monoclinic Ag2 Cd1 S3 Si1 Te1 (space group Cm), under biaxial strain of +1.6% in the (001) plane by HLE17 -> calculated smallest valence-to-conduction band gap at the same k-point 1.498 eV
rhombohedral C1 Ge1 (space group R-3m) by HSE06@PBE -> calculated smallest valence-to-conduction band gap at the same k-point 2.632 eV
MgCd3SeTe3 (space group P3m1), -3.6% biaxial strain in the (0001) plane, other dimensions held by HSE -> calculated smallest valence-to-conduction band gap at the same k-point 1.488 eV, median of the optical transition energies 5.823 eV, strain energy 28.86 meV atom⁻¹, mean in-plane normal stress in the tension-positive convention -3.965 GPa
monoclinic Si (space group C2/m) by WC -> calculated smallest valence-to-conduction band gap at the same k-point 0.447 eV [measured: Si (phase not stated): smallest direct gap 3.4 eV (4.2 K, at Γ point)]
hexagonal GaS by LDA -> calculated smallest valence-to-conduction band gap at the same k-point 1.556 eV [measured: smallest direct gap 2.92 eV (modulated reflectance at room temperature)]
YBO3 (space group R-3c) by HSE -> calculated smallest valence-to-conduction band gap at the same k-point 7.080 eV, median of the optical transition energies 12.54 eV
tetragonal perovskite KNbO3, under biaxial strain of -2% in the (110) plane by r²SCAN -> calculated smallest valence-to-conduction band gap at the same k-point 2.731 eV
rhombohedral Cl6 Ge2 Li1 Na1 (space group R3) by HSE -> calculated smallest valence-to-conduction band gap at the same k-point 4.109 eV, direction-averaged hole mass m_h (harmonic mean) 0.827 m_0
C6H8O4 (space group P1), at 4 GPa by r2SCAN+D4 -> calculated smallest valence-to-conduction band gap at the same k-point 3.507 eV
Ba4Bi2Se (space group I4/mmm) by HSE -> calculated smallest valence-to-conduction band gap at the same k-point 0.725 eV
MgScNO (space group Pbcm) by HSE -> calculated smallest valence-to-conduction band gap at the same k-point 2.765 eV
Sn2Pb3S2Se3 (space group R3m) by HSE -> calculated smallest valence-to-conduction band gap at the same k-point 0.350 eV
orthorhombic C26H18N4Ni (space group Cmc21), at 1.5 GPa by DD-RSH-CAM -> calculated smallest valence-to-conduction band gap at the same k-point 2.794 eV
zinc-blende SiGe (space group F-43m), -3.6% uniaxial strain along [001], other dimensions held by GFN1-xTB (tight binding) (remark: doubtful: the gap is so narrow that the bands may be crossed or inverted) -> calculated smallest valence-to-conduction band gap at the same k-point 1.798 eV
monoclinic In6 S7 (space group P21/m), under biaxial strain of +1.5% in the (001) plane by GGA-PBEsol -> calculated smallest valence-to-conduction band gap at the same k-point 0.164 eV [measured: unstrained In6 S7 (P21/m): band gap 0.93 eV (optical band-edge spectroscopy)]
dry ice (CO2) by evGW0@PBEsol -> calculated smallest valence-to-conduction band gap at the same k-point 11.21 eV
PbSrBiSbO6 (space group F-43m) by HSE -> calculated smallest valence-to-conduction band gap at the same k-point 2.477 eV
trigonal Hg3 Se4 Te2 Zn3 (space group P3m1), uniaxial strain ε = -1.5% along [0001] by HSEsol -> calculated smallest valence-to-conduction band gap at the same k-point 0.477 eV
RhC6N6H3 (space group P-31m), on the lattice of CoC6N6H3 by DD-RSH-CAM -> calculated smallest valence-to-conduction band gap at the same k-point 9.850 eV
BP (space group P63/mmc), +0.75% biaxial strain in the (0001) plane by B1WC -> calculated smallest valence-to-conduction band gap at the same k-point 1.490 eV [measured: BP (F-43m): smallest direct gap 4.25 eV (film, photo- and electroreflectance)]
La2S2Te (space group I4/mmm) by AM05 -> calculated smallest valence-to-conduction band gap at the same k-point 1.254 eV
rock-salt YN, uniaxial strain ε = +0.75% along [001] by GW (G₀W₀@HSE06) -> calculated smallest valence-to-conduction band gap at the same k-point 1.629 eV [measured: unstrained YN (Fm-3m): smallest direct gap 1.45 eV (powder, optical absorption edge)]
triclinic C10H12Sb2O4 (space group P-1) by r2SCAN+D3(BJ)-ATM -> calculated smallest valence-to-conduction band gap at the same k-point 3.661 eV
cubic Ca3 Ge1 O5 (space group P-43m), under biaxial strain of -1.5% in the (001) plane by HSEsol -> calculated smallest valence-to-conduction band gap at the same k-point 4.058 eV
monoclinic Ba2BiTaO6, uniaxial strain ε = -3% along [010] by PBE0 -> calculated smallest valence-to-conduction band gap at the same k-point 4.090 eV [measured: Ba2BiTaO6 (R-3): band gap 3.2 eV (film, 40 nm, optical absorption)]
tetragonal Ge1 Pb3 S2 Se1 Te1 (space group I4mm) by GGA-PBEsol -> calculated smallest valence-to-conduction band gap at the same k-point 0.288 eV
monoclinic Mg1 Sb4 Sr4 Zn1 (space group Cm), +1.5% equibiaxial strain in (001), other strain components zero by GW (G₀W₀@PBEsol) -> calculated smallest valence-to-conduction band gap at the same k-point 1.177 eV
C4H12Si (space group Pnma), at 8 GPa by DD-PBE0 -> calculated smallest valence-to-conduction band gap at the same k-point 9.447 eV
cubic CsPbCl3 (space group Pm-3m), under biaxial strain of -1% in the (001) plane by GGA-PBEsol -> calculated smallest valence-to-conduction band gap at the same k-point 1.682 eV
monoclinic C4H3BrN2 (space group P21/c), at 1 GPa by DD-r2SCANH -> calculated smallest valence-to-conduction band gap at the same k-point 5.829 eV
orthorhombic O3 Pb1 Zn2 (space group Immm) by HSE -> calculated smallest valence-to-conduction band gap at the same k-point 2.911 eV
monoclinic Ge1 Se3 (space group P21/m) by r2SCAN+rVV10 (remark: doubtful: the gap is so narrow that the bands may be crossed or inverted) -> calculated smallest valence-to-conduction band gap at the same k-point 0.267 eV